Task: estimate the HISS result for SrPdMnSiGe (space group C2, #5) (remark: doubtful).
Answer: ΔH_mix relative to SrPdMnGe2 (I-4m2) and SrPdMnSi2 (I-4m2) -0.379 meV/atom

Task: estimate the HSE06 result for Mg4HfAg (space group P4/mmm).
Answer: computed band gap 0.0 eV

Task: estimate the optB88-vdW result for TaNbCN (space group P-6m2, #187).
Answer: D(E) averaged from about 0.2 eV below to about 0.2 eV above EF 0.513 states/eV per atom

Task: estimate the r2SCAN result for NbRu5 (space group Cmmm, #65).
Answer: D(E) averaged from about 0.2 eV below to about 0.2 eV above EF 0.980 states/eV per atom

Task: estimate the GFN1-xTB (tight binding) result for WHfMo2S8 (space group P-6m2, #187) (remark: doubtful: it relaxed to a cell whose proportions differ from the given one's by over 8%).
Answer: atomic volume 18 Å³/atom

Q: What does r2SCAN give for AuHg2GaS4 (space group I-42m, #121)?
A: The ΔEf is -0.3 eV atom⁻¹.

Task: estimate the HSE06 result for LiCuGa2Se2S2 (space group C2, #5) (under biaxial strain of +2.4% in the (010) plane) (remark: doubtful: two programs disagree under PBEsol).
Answer: min. Ga–1NN distance 2.306 Å

Q: What does PBEsol give for NaCd2AlS4 (space group I-42m, #121) (constrained to the NaMg2AlS4 lattice)?
A: The static εr is 8.

Q: What does GW (G0W0@HSE06) give for La2ZnPdO6 (space group R-3)?
A: The computed direct band gap is 3.648 eV.

Q: What does r2SCAN give for LaCo2SiAs (space group I4mm, #107) (remark: without LO-TO splitting)?
A: The highest-frequency Γ mode without LO–TO splitting is 365 cm^-1.

Task: estimate the r2SCAN result for LiBrF6 (space group R-3m, #166) (remark: doubtful: two programs disagree under PBEsol).
Answer: average electron effective mass 2.26 m₀

Task: estimate the PBEsol result for Ag2FeSnS4 (space group Fmm2, #42).
Answer: highest spin moment of any atom 2.996 Bohr magnetons

Q: What does LDA give for Bi2Te2Se (space group Cm, #8) (remark: doubtful: it includes the strain energy of another functional's geometry)?
A: The ΔEf is -0.2 eV atom⁻¹.
Experimentally, Bi2Te2Se (R-3m) has a formation enthalpy of -101.6 kJ/mol, or -0.2106 eV/atom (powder, 298 K, EMF of concentration cells).

Task: estimate the PBEsol result for SnLa2TiO6 (space group P21/c).
Answer: ΔEf -2.9 eV atom⁻¹

Q: What does r2SCAN give for Ca2SF2 (space group P-3m1, #164) (shear strain of +3% between the [0001] and [1-100] directions)?
A: The lowest zone-centre optic mode frequency (negative when imaginary) is 152.7 cm^-1, the orientationally averaged electronic relative permittivity εr,∞ is 3.175 and the static refractive index n(0) averaged over directions is 1.782.

Q: What does PBEsol give for Mo5RuAgAl (space group Pmm2, #25)?
A: The D(E) averaged from about 0.2 eV below to about 0.2 eV above EF is 0.630 states/eV per atom, the shear modulus (VRH average) is 104.5 GPa, the aggregate Young's modulus Y (VRH) is 274.6 GPa, the Poisson's ratio νH in the Hill approximation is 0.313, the speed of sound (longitudinal, polycrystalline) is 6.229 km s⁻¹ and the shear sound speed (polycrystalline) is 3.248 km s⁻¹.